DFT results

Calculations on GeSi$_3$C$_3$Sn (No. 156) (at 6 GPa) with DFT (LDA) yield a density of states within about 0.2 eV of the Fermi energy of 0.234 states/eV per atom.
Calculations on SiPb (No. 186) (at 2 GPa) with rSCAN yield a density of states within about 0.2 eV of the Fermi energy of 0.032 states/eV per atom.
With DFT-PBEsol, we obtain for Sr2FeSO6 (Fm-3m) a formation energy from the elements of -1.89 eV atom⁻¹.
Calculations on Mg2Zn3O5 (C2/m) (+3% shear strain between [010] and [100]) with DFT-PBE yield a mean nearest-neighbor separation of 2.127 angstrom, a minimum first-shell coordination distance d$_{min}$ of Zn of 2.139 angstrom and a longest Zn–neighbour distance in the first coordination sphere of 2.203 angstrom.
Calculations on Cd2SnGeO6 (R3) with MS2 yield a calculated lowest direct band-gap energy E$_{dir}$ of 1.095 eV.
Calculations on an isolated sheet of ordered W$_{0.5}$Mo$_{0.5}$O$_3$ (-0.75% biaxial strain in its plane) with revTPSS (remark: doubtful) yield an ionization potential of 8.18 eV.
With DFT-PBE, we obtain for an isolated sheet of SnTiS$_4$ a CBM depth below vacuum of 6.33 eV.
Calculations on Hg$_6$CdSe$_3$Te$_4$ (No. 160) with DFT-r2SCAN yield a V/N of 32.9 Å³/atom.
Calculations on ordered Sn$_{0.0625}$Si$_{0.25}$Ge$_{0.6875}$ (No. 6) with DFT-HSE06 yield a calculated band gap E$_g$ of 0.66 eV.
With SevenNet-0+D3(BJ) (machine-learned potential), we obtain for In8TeS3Se4 (P3m1) (-1% uniaxial strain along [1-100]) a strain-induced change in total energy of 0.400 meV/atom and a uniaxial stress (tension positive) of -0.448 GPa.
With MEAM (force field), we obtain for Fe4Mn (I4/mmm) an elastic tensor component C$_{44}$ of 110.9 GPa, a Poisson's ratio (Hill) of 0.290, a longitudinal sound velocity v$_l$ (polycrystalline) of 5.866 km s⁻¹, a transverse elastic wave velocity in the polycrystal of 3.192 km s⁻¹ and a Debye characteristic temperature from elastic data of 465.2 K.
With DFT-PBE, we obtain for Rh (Fm-3m) a density of states within about 0.2 eV of the Fermi energy of 1.367 states/eV per atom and a mean Fermi velocity ⟨v$_F$⟩ of 5.864 10⁵ m/s.
Calculations on HfGeO$_4$ (hafnium germanate) (No. 65) with BLYP yield an ε$_s$ of 22.4.
With PBEsol+SOC, we obtain for VZr (Pm-3m) (+2.4% uniaxial strain along [001]) a magnetic moment of 0.00 μ_B/atom.
With DFT-PBEsol, we obtain for GeCd$_2$Zn$_5$O$_8$ (No. 156) a density of states within about 0.4 eV of the Fermi energy of 0.055 states/eV per atom.
With PBE+D3(BJ), we obtain for InBNP (P3m1) a theoretical density of 5.047 g/cc, a mean nearest-neighbor separation of 1.997 angstrom, a unit cell dimension a of 2.902 angstrom, a lattice constant c of 15.40 angstrom and an avg. 1NN shell distance (In site) of 2.840 angstrom.
Calculations on ordered Ta$_{0.4}$Nb$_{0.6}$C (No. 166) with PET-MAD-S 1.6 (machine-learned potential) yield a Voigt–Reuss–Hill shear modulus of 126.8 GPa, a Young's modulus E in the Hill approximation of 322.6 GPa, an elastic tensor component C$_{11}$ of 398.2 GPa, an elastic tensor component C$_{12}$ of 130.2 GPa, an elastic tensor component C$_{13}$ of 181.7 GPa and an elastic tensor component C$_{33}$ of 344.6 GPa.
With MS2, we obtain for Li6MgI8 (Fm-3m) a formation energy from the elements of -1.33 eV atom⁻¹.
Calculations on ordered SnS$_{1.75}$Se$_{0.25}$ (No. 156) (-1.2% biaxial strain in the (0001) plane) with PBE+D3(BJ) yield a strain-induced change in total energy of 3.104 meV/atom and an avg. in-plane stress (+ = tension) of -1.805 GPa.
With DFT-PBEsol, we obtain for an isolated sheet of MoTe$_2$ (molybdenum(IV) telluride) (-1.5% biaxial strain in its plane) a mean nearest-neighbor separation of 2.704 angstrom, a vertical height h between the lowest and highest atoms of 4.137 angstrom, a minimum first-shell coordination distance d$_{min}$ of Te of 2.670 angstrom and a longest Te–neighbour distance in the first coordination sphere of 2.779 angstrom.
In experiments on unstrained TiS2 (P-3m1), the volume is 18.96 Å³/atom (diffraction). Calculations on TiS$_2$ (titanium disulphide) (No. 164) (+1% biaxial strain in the (0001) plane) with PBE+D3(BJ) yield a V/N of 18.2 Å³/atom.
With vdW-DF-cx, we obtain for WVTaN$_3$ (No. 38) (at 1.5 GPa) a density of states within about 0.2 eV of the Fermi energy of 0.409 states/eV per atom.
As measured, GeO2 (P42/mnm) has a highest zone-centre phonon of 870 cm⁻¹ (rutile, B2g Raman). Calculations on rutile germanium(IV) oxide with PET-OMat-S (machine-learned potential) (remark: without LO-TO splitting) yield a top zone-centre optical mode of 779 cm-1.
With DFT-PBE, we obtain for Na2SeO4 (Fddd) (+2.4% uniaxial strain along [001]) a strain-induced change in total energy of 1.769 meV/atom and a uniaxial stress (tension positive) of 1.687 GPa.
Calculations on SiGeP$_2$O (No. 4) (+0.5% biaxial strain in the (010) plane) with LAK yield a directionally averaged hole effective mass (harmonic mean) of 0.850 m₀.
With HSEsol, we obtain for Cu$_2$AgBr$_3$ (No. 63) a calculated lowest direct band-gap energy E$_{dir}$ of 2.267 eV.
Calculations on ordered LiTa$_{0.5}$Nb$_{0.5}$O$_3$ (No. 146) with DFT-PBE yield a formation energy from the elements of -2.65 eV atom⁻¹.
With HSE06@PBE, we obtain for Mg2AsI (R3m) (-3% uniaxial strain along [11-20]) a calculated lowest direct band-gap energy E$_{dir}$ of 1.367 eV.
Calculations on HfSeTe (P3m1) (at 2 GPa) with PBE+D3(BJ) yield an electronic DOS g(E$_F$) of 0.274 states/eV per atom and a mean Fermi velocity ⟨v$_F$⟩ of 4.357 10⁵ m/s.
With PET-OMat-S (machine-learned potential), we obtain for ordered LiCaAs$_{0.5}$Sb$_{0.5}$ (No. 99) a formation energy from the elements of -0.65 eV atom⁻¹.
With DFT-PBE, we obtain for BaSrTa2O6 (P4/mmm) (+0.8% uniaxial strain along [100]) a V/N of 13.6 Å³/atom.
Experimentally, ZrO2 (tetragonal, P42/nmc) has a smallest direct gap of 5.87 eV (film, nanostructure, 5 nm layers in Al2O3 nanolaminate, Al2O3 absorption subtracted, optical transmission and reflection). Calculations on tetragonal zirconium(IV) oxide with DFT-PBE yield a calculated lowest direct band-gap energy E$_{dir}$ of 4.158 eV.